silver cobalt oxide (AgCoO₂) [R3̄m], (112̄0) facet, 7.1 Å film | DFT-PBEsol | average nearest-neighbor distance: 1.905 Å | height difference between the highest and lowest nuclei in the film: 5.598 Å | shortest interatomic distance: 1.820 Å
ordered AlP₀.₅Sb₀.₅ (112̄0) [P3m1], 6.1 Å film | HSE06@PBE | theoretical VBM–CBM gap: 1.07 eV
ordered Sn₀.₂₅Ge₀.₁₂₅Si₀.₆₂₅ [Cm], substitutional aluminum impurity at the silicon site (site 1 of 3), 10% Al | DFT-PBEsol | a-axis lattice constant: 8.134 Å | b-axis length: 8.178 Å | c: 5.735 Å | doped-site bond distance d_avg, averaged over the 4 nearest neighbours: 2.493 Å | volume change per atom: 1.253 %
In2Si2O7 [C2/m] | MACE-MPA-0+D3(BJ) (machine-learned potential) | volume per atom: 12.2 A^3/atom; vs expt.: volume 11.89 Å³/atom (300 K, diffraction)
GeNa₄OS₅Si [Cm] | DFT-PBE | volumetric mass density: 2.196 g/cc | average nearest-neighbor distance: 2.247 Å | a-axis lattice constant: 7.393 Å | b-axis length: 13.29 Å | c: 5.693 Å | ∠(a, c) of the conventional cell: 93.68 °
La-Ni-In compound La₂Ni₂In [P4/mbm], (100) facet, 11.3 Å film | vdW-DF (remark: doubtful: it includes the strain energy of another functional's geometry) | surface energy per unit area: 1.18 J/m2
Cd3SeTe2 [Imm2], Sb substituting for Te, 10% Sb | DFT-PBEsol | a-axis lattice constant: 4.470 Å | b-axis length: 13.49 Å | c: 6.369 Å | doped-site bond distance d_avg, averaged over the 4 nearest neighbours: 2.734 Å | volume change per atom: -0.301 %
BaPbSSe (112̄0) [R3m], 6.8 Å film | DFT-PBE | average nearest-neighbor distance: 2.809 Å | height difference between the highest and lowest nuclei in the film: 4.749 Å | shortest interatomic distance: 2.681 Å
MgCdGe2As4 [I-4], neutral Cd interstitial, 32-atom cell | TPSS | theoretical occupied-unoccupied gap: 0.000 eV
MgZn2O3 [Pmm2], neutral O vacancy (site 4 of 4), 24-atom cell, from the pure elements | DFT-r2SCAN | E_form: 5.23 eV
titanium selenide (TiSe) [Pnma], (001) facet, 15.7 Å film | PET-MAD-S 1.6 (machine-learned potential) | surface energy per unit area: 0.97 J/m2
CMo₂N₂Nb [P3m1] | DFT-PBE | average DOS within approximately ±0.4 eV of the Fermi level: 0.309 states/eV per atom
lead sulfide (PbS), (001)-oriented film, about 15 Å thick, with Sn for the outermost Pb | DFT-HSE06 | E_vac − E_VBM: 4.66 eV
B2 CoTi [Pm-3m] | DFT-PBE | volume per atom: 13.1 A^3/atom
ordered GaTe₀.₁₂₅Se₀.₈₇₅ [P3m1], neutral selenium vacancy defect (site 1 of 7), 48-atom cell, from the pure elements | PBE+D3(BJ) | E_form: 2.97 eV
Pb2SSe [P3m1], (11-20) surface, 10.1 Å film | DFT-PBEsol | E_vac − E_VBM: 4.44 eV
In4Se3S [Cm], sheet, 2 layers | PBEsol+D3(BJ) (remark: doubtful) | CBM depth below vacuum: 4.74 eV
lithium tantalum niobium oxide (Li₂TaNbO₆) [R3̄] | DFT-PBE | lowest Γ-point phonon frequency excluding acoustic modes (imaginary reported as negative): -113.7 cm⁻¹
Na₈O₁₀SeTe [P1] | MACE-MPA-0 (machine-learned potential) | B0: 52 GPa
scandium cobalt telluride (ScCoTe) [F4̄3m] | DFT-PBEsol | a-axis lattice constant: 5.969 Å | volumetric mass density: 7.229 g/cc | average nearest-neighbor distance: 2.585 Å | shortest interatomic distance: 2.585 Å
ruthenium iridium silicide (RuIr₃Si₈) [Cmmm] | DFT-r2SCAN | average DOS within approximately ±0.4 eV of the Fermi level: 0.401 states/eV per atom
half-Heusler CuMgSn (110), 8.8 Å film | DFT-PBE | vacuum work function: 4.26 eV
PtSe₃TeZr [P3m1], substitutional bismuth impurity at the tellurium site, 1 in 4 | r²SCAN+D3(BJ) | a-axis lattice constant: 3.825 Å | c: 11.63 Å | doped-site bond distance d_avg, averaged over the 3 nearest neighbours: 2.737 Å | volume change per atom: -0.796 %
anatase-type O₂Sn (110), 5.7 Å film | DFT-PBEsol | CBM depth below vacuum: 5.25 eV; vs expt.: O2Sn (P42/mnm): electron affinity 4.45 eV
vanadium niobium nitride (VNbN₂) [P6̄m2], (112̄0) facet, 4.3 Å film | DFT-PBEsol | average DOS within approximately ±0.2 eV of the Fermi level: 0.869 states/eV per atom
copper indium gallium oxide (Cu₂InGaO₄) [P3̄m1], neutral indium vacancy defect, 32-atom cell, from the pure elements | revPBE+D3 (remark: doubtful: it includes the strain energy of another functional's geometry) | E_form: 5.80 eV
HfSc2N3 [Immm] | DFT-PBEsol | average DOS within approximately ±0.4 eV of the Fermi level: 0.174 states/eV per atom | unscreened plasma energy averaged over polarisation directions: 5.713 eV | direction-averaged ρλ: 13.60 10⁻¹⁶ Ω m² | excess enthalpy over a mechanical mixture of Fm3̄m HfN and Fm3̄m ScN: -86.86 meV atom⁻¹
alpha-quartz O₂Si [P3₁21], neutral oxygen vacancy defect, 27-atom cell, O-rich | MACE-MPA-0 (machine-learned potential) | E_form: 6.00 eV
titanium tin oxide (TiSnO₄) [Cmmm], (010) facet, 13.3 Å film | DFT (LDA) | CBM depth below vacuum: 5.78 eV
Sr3Ca5 [I4/mmm] | r²SCAN+D3(BJ) | volume per atom: 46.9 A^3/atom
Ti-Ag compound Ti₂Ag [I4/mmm] | PBE+rVV10L | average DOS within approximately ±0.2 eV of the Fermi level: 0.720 states/eV per atom | avg. Fermi velocity vF: 3.341 10⁵ m/s
ordered Hf₀.₅Zr₀.₅O₂ (100) [P2₁], 10.1 Å film | DFT-HSE06 | CBM depth below vacuum: 3.19 eV